Sr4GaSb (space group Pnma), (013) surface by r2SCAN+rVV10 => workfunction 2.45 eV
YbO (space group Fm-3m) by r2SCAN+rVV10 => mean atomic volume 13.4 Å³/atom [measured: volume = 14.35 Å³/atom (diffraction)]
Ti3MoIr (space group Cmcm) by DFT (PBEsol) => ΔEf -0.52 eV per atom
InHf4S8 (space group R-3m, No. 166) by r2SCAN+rVV10 => mean atomic volume 25.4 Å³/atom
hcp Gd (space group P63/mmc, No. 194) by r2SCAN+rVV10 => weighted surface energy γ̄ (Wulff shape) 1.113 J m-2, flatness of the equilibrium crystal shape 1, degree of elongation of the equilibrium particle shape 1, Wulff crystal sphericity 0.96, energy of formation of a 5 nm nanocrystal 0.289 eV per atom
In4As3P (space group P-43m), (331) surface by r2SCAN+rVV10 (remark: may be polar) => γ_surf 0.89 J m-2
(110)-oriented chalcopyrite BeSnAs2 surface by the study of adsorption in HSE06 (starting from r2SCAN's structures) => S adsorption energy (HSE06) -0.10 eV
(10-10)-oriented GdCo3Ga2 surface (space group P6/mmm, No. 191) by DFT (r2SCAN) => γ_surf 1.64 J m-2
Zn7Ni8CrO16 (space group C2/m, No. 12) by hybrid DFT (HSE06) => ΔEf -1.45 eV per atom
Zn2TiO4 (space group P4322) by r2SCAN+rVV10 => magnetic moment per atom 0.00 μB per atom
InGa7As8 (space group F-43m) by DFT (r2SCAN) => ΔEf -0.43 eV per atom
(114)-oriented Ni5Zn2Sb surface (space group I4/mmm, No. 139), slab: large by learned potential, on a structure that it relaxed and DFT didn't => machine-learning force field (MLFF) adsorption energy ΔE_ads of H at a geometry relaxed only with the MLFF -0.787 eV